Calculations on Fe4Pt5Ni4 (I4/m) with r2SCAN yield a cell volume per atom of 13 A^3/atom.
With PBEsol, we obtain for SrRuTeO₆ (P312, #149) a cell volume per atom of 14 A^3/atom.
With r2SCAN, we obtain for Ce₂Si₇ (Cmmm, #65) a cell volume per atom of 17 A^3/atom.
Calculations on ordered Cs₀.₂₅Rb₀.₇₅ScS₂ (R3m, #160) with r2SCAN yield a cell volume per atom of 25 A^3/atom.
Calculations on Sb₂TaVO₈ (Cm, #8) with MS0 yield a cell volume per atom of 13 A^3/atom.
Calculations on Cu2RhAl3 (P4/mmm) with PBEsol yield a cell volume per atom of 13 A^3/atom.
With HSE06, we obtain for CoNiAuAgSn₄ (Cm, #8) a cell volume per atom of 19 A^3/atom.
Calculations on ordered Sn₀.₅Ge₀.₂₅Si₀.₂₅ (Pm, #6) with r2SCAN yield a cell volume per atom of 28 A^3/atom.
With PET-OMat-S (machine-learned potential), we obtain for Zr₄FeCu₃ (P4/mmm, #123) a cell volume per atom of 17 A^3/atom.
Calculations on La₃PSe₂ (C2/m, #12) with PET-OMat-S (machine-learned potential) yield a cell volume per atom of 28 A^3/atom.
With PET-OMat-S+D3(BJ) (machine-learned potential), we obtain for ordered Cs₀.₇₅Rb₀.₂₅SnBi (Cm, #8) a cell volume per atom of 42 A^3/atom.
With HSEsol, we obtain for CoPTe (Pbca) a cell volume per atom of 16 A^3/atom.
Calculations on Cs₂AgAuBr₆ (I4/mmm, #139) with optB88-vdW yield a cell volume per atom of 32 A^3/atom.
Calculations on ordered Al₀.₅Ga₀.₅BiO₄ (Immm, #71) with vdW-DF3-opt2 yield a cell volume per atom of 12 A^3/atom.
Calculations on Al₄Ga₂PN₅ (C2, #5) with r2SCAN yield a cell volume per atom of 10 A^3/atom.
With PET-OMat-S (machine-learned potential), we obtain for CrNiP (Pnma, #62) (remark: not the ground state) a cell volume per atom of 12 A^3/atom.
With PBEsol, we obtain for Y₂VAsO₈ (I4̄m2, #119) a cell volume per atom of 13 A^3/atom.
Calculations on silver metagermanate (Cmc2₁, #36) with r2SCAN yield a cell volume per atom of 14 A^3/atom.
Calculations on Ru3Co4Ag (P1) with PBEsol yield a cell volume per atom of 12 A^3/atom.
With r2SCAN, we obtain for In4GeS3 (Pmmn) a cell volume per atom of 26 A^3/atom.
With r2SCAN, we obtain for CoPdPt₂Se₆ (R3̄, #148) a cell volume per atom of 20 A^3/atom.
With HSE03, we obtain for Ca₂RuGa (R3m, #160) a cell volume per atom of 29 A^3/atom.
With PBEsol, we obtain for Ba₂Ir₄CuSb₃ (P4̄m2, #115) a cell volume per atom of 21 A^3/atom.
With mBEEF, we obtain for TaPtSi (F4̄3m, #216) a cell volume per atom of 17 A^3/atom.
Calculations on Sn3AsTe2 (I4/mmm) with PBEsol yield a cell volume per atom of 28 A^3/atom.
Calculations on Zr3CoRuSn3 (P-62c) with PBEsol yield a cell volume per atom of 19 A^3/atom.
Calculations on LaO₂ (Amm2, #38) with PBEsol yield a cell volume per atom of 15 A^3/atom.
Calculations on Zr₃Ir (Pm3̄n, #223) with PBEsol yield a cell volume per atom of 19 A^3/atom. Measurements on Zr3Ir (I-42m) find a volume of 20.59 Å³/atom (diffraction).
Calculations on Mo₂CoRh₃Cu₂ (C222, #21) with PBEsol (remark: doubtful: it relaxed to a cell whose proportions differ from the given one's by over 8%) yield a cell volume per atom of 13 A^3/atom.
With SevenNet-0 (machine-learned potential), we obtain for Zr4AsSe2S3 (C2/m) a cell volume per atom of 23 A^3/atom.
With PBEsol, we obtain for Ba₂GeTe₄ (P2₁/m, #11) a cell volume per atom of 36 A^3/atom.
Calculations on LaAu₂ZnGa (I4̄m2, #119) with r2SCAN+SOC yield a cell volume per atom of 21 A^3/atom.